Simulation summary

YSc2AlN4 (yttrium scandium aluminum nitride) (R-3m), P = 9 GPa | DFT-PBEsol (remark: without LO-TO splitting) | top optical phonon 692 cm-1
Rb2HgTe (rubidium mercury telluride) (Fm-3m) | DFT-PBEsol (remark: without LO-TO splitting) | top optical phonon 83 cm-1
Sr2PdO4 (strontium palladium oxide) (Cmmm) | DFT (LDA) (remark: without LO-TO splitting) | top optical phonon 518 cm-1
In4AsP3 (Pm-3m), +2% uniaxial strain along [110] | DFT-r2SCAN (remark: without LO-TO splitting) | top optical phonon 248 cm-1
Cs2Sn2Cl5I (Amm2), -2% biaxial strain in the (001) plane | DFT-r2SCAN (remark: without LO-TO splitting) | top optical phonon 249 cm-1
Nb2CdCl6 (niobium cadmium chloride) (C2/m) | HSE06+D3(BJ) (remark: without LO-TO splitting) | top optical phonon 359 cm-1
K2PtSe2 (potassium platinum selenide) (Immm) | DFT-PBEsol (remark: without LO-TO splitting) | top optical phonon 219 cm-1
double perovskite NaBa2O6I | DFT-r2SCAN (remark: without LO-TO splitting) | top optical phonon 721 cm-1; vs experimental value: highest zone-centre phonon 717 cm⁻¹ (powder, Raman spectroscopy)